Experimentally, unstrained SiO2 (P41212) has a volume of 14.27 Å³/atom (diffraction). With LDA, we obtain for alpha-cristobalite SiO2 in P4_12_12 (+2% isotropic strain within the (110) plane) an atomic volume of 14.5 Å3/atom.
In experiments on Al2O3 (R-3c), the volume is 8.47 Å³/atom (diffraction). Calculations on α-Al2O3 in R-3c with PBE+D3(BJ) yield an atomic volume of 8.6 Å3/atom.
Calculations on SiGe in Cm with Tersoff (force field) yield an atomic volume of 22.4 Å3/atom.
Calculations on Zn2Hg2Se3Te in Pm (uniaxial strain ε = -1.2% along [100]) with Stillinger-Weber (force field) yield an atomic volume of 26.4 Å3/atom.
With PBE+D3(BJ), we obtain for HfPtCl6 in P312 (at 3 GPa) an atomic volume of 21.1 Å3/atom.
Calculations on SiGeO4 in F-43m with LAK yield an atomic volume of 19.1 Å3/atom.
With SevenNet-l3i5 (machine-learned potential), we obtain for CoNiO2 in R-3m (-1.2% isotropic strain within the (0001) plane) (remark: doubtful: it relaxed to a cell whose proportions differ from the given one's by over 8%) an atomic volume of 9.7 Å3/atom.
Calculations on W4CoNi in R-3m with PBEsol yield an atomic volume of 15.5 Å3/atom.
In the lab, AgLi (Pm-3m) shows a volume of 15.90 Å³/atom (diffraction). Calculations on beta-AgLi in Pm-3m with MACE-MPA-0 (machine-learned potential) yield an atomic volume of 16.1 Å3/atom.
Experimentally, BaSeO4 (Pnma) has a volume of 15.63 Å³/atom (293 K, diffraction). With PET-OMat-S (machine-learned potential), we obtain for BaSeO4 in F-43m an atomic volume of 19.2 Å3/atom.
With Stillinger-Weber (force field), we obtain for Hg4SeTe2S in P1 an atomic volume of 29.9 Å3/atom.
With revTPSS, we obtain for IrRhAl2 in P4/mmm (-1% isotropic strain within the (001) plane) an atomic volume of 13.2 Å3/atom.
When ZrN (Fm-3m) is measured, the volume is 11.99 Å³/atom (diffraction). Calculations on cubic ZrN with LDA yield an atomic volume of 11.6 Å3/atom.
Calculations on Au6CSi2 in P-62m (at a pressure of 16 GPa) with PET-OMat-S (machine-learned potential) yield an atomic volume of 14.8 Å3/atom.
As measured, LiBO2 (P21/c) has a volume of 9.26 Å³/atom (diffraction). Calculations on LiBO2 in P21/c with PBEsol yield an atomic volume of 9.3 Å3/atom.
Calculations on CoRuSi2Ge2 in R-3m with PBE yield an atomic volume of 15.1 Å3/atom.